Simulation summary

Calculations on monoclinic CoO4Ta in C2/m, No. 12 with a Pourbaix diagram (r2SCAN+U, with tabulated energies of ions and oxides) yield a peak proportion of atoms other than oxygen and hydrogen passing into solution or the gas phase in the 1.23 to 1.8 V window at pH 0 of 50 %, a V(O-containing solid products)/V(parent) at maximum ΔG<sub>pbx</sub> over 1.23 to 1.8 V, pH 0 of 0.6 and a largest thermodynamic driving force for aqueous decomposition at pH 0 over the 1.23 to 1.8 V potential window of 0.16 eV/atom.
Calculations on BaCo2(PO4)2 in R-3 with a Pourbaix diagram (r2SCAN+U, with tabulated energies of ions and oxides) yield a peak proportion of atoms other than oxygen and hydrogen passing into solution or the gas phase in the 1.23 to 1.8 V window at pH 0 of 100 %, a V(O-containing solid products)/V(parent) at maximum ΔG<sub>pbx</sub> over 1.23 to 1.8 V, pH 0 of 0.0 and a largest thermodynamic driving force for aqueous decomposition at pH 0 over the 1.23 to 1.8 V potential window of 0.19 eV/atom.
With a Pourbaix diagram (r2SCAN+U, with tabulated energies of ions and oxides), we obtain for LiMnO(AsO<sub>4</sub>) in P-1 a peak proportion of atoms other than oxygen and hydrogen passing into solution or the gas phase in the 1.23 to 1.8 V window at pH 0 of 100 %, a V(O-containing solid products)/V(parent) at maximum ΔG<sub>pbx</sub> over 1.23 to 1.8 V, pH 0 of 0.0 and a largest thermodynamic driving force for aqueous decomposition at pH 0 over the 1.23 to 1.8 V potential window of 0.23 eV/atom.